Task: estimate the DFT-r2SCAN result for Al3AuO6 (space group P-1) (at 2 GPa).
Answer: calculated VBM–CBM gap 2.01 eV

Q: What does r2SCAN+D3(BJ) give for rhombohedral Sb4Te3 (space group R-3m, No. 166) (-2.25% biaxial strain in the (0001) plane, other dimensions held)?
A: The avg. NN distance rNN is 2.972 Å, the d_min(Te–first shell) is 2.971 Å and the longest Te–neighbour distance in the first coordination sphere is 3.136 Å.

Q: What does DFT-PBEsol give for tetragonal Li4HfSc5 (space group P4/mmm, No. 123) (remark: without LO-TO splitting)?
A: The top zone-centre optical mode is 382 cm⁻¹.

Task: estimate the DFT-r2SCAN result for orthorhombic KO2Cl (space group Cmcm, No. 63).
Answer: Debye temperature from elastic constants 254.9 K

Q: What does PET-OMat-S (machine-learned potential) give for tetragonal AgPt6Zr (space group P4/mmm, No. 123)?
A: The isotropic shear modulus μ (Hill approximation) is 71.94 GPa, the VRH Young's modulus is 192.9 GPa, the c11 is 264.3 GPa, the c12 is 163.3 GPa, the c13 is 174.2 GPa and the c33 is 268.1 GPa.

Q: What does DFT-PBEsol give for cubic Cr2P (space group Fm-3m, No. 225)?
A: The mean atomic volume is 13.0 A^3/atom.
In experiments on Cr2P (Imm2), the volume is 12.10 Å³/atom (diffraction).

Q: What does DFT-PBEsol give for monoclinic AlCu2AuMg4 (space group C2/m, No. 12)?
A: The d_min(Au–first shell) is 2.704 Å and the longest Au–neighbour distance in the first coordination sphere is 2.780 Å.

Q: What does DFT-r2SCAN give for rhombohedral Bi2CaHg2Na2 (space group R-3m, No. 166)?
A: The unit cell dimension a is 5.227 Å, the unit-cell parameter c is 26.66 Å, the density is 7.150 g/cm^3, the avg. NN distance rNN is 3.195 Å, the d_min(Bi–first shell) is 3.104 Å and the longest Bi–neighbour distance in the first coordination sphere is 3.650 Å.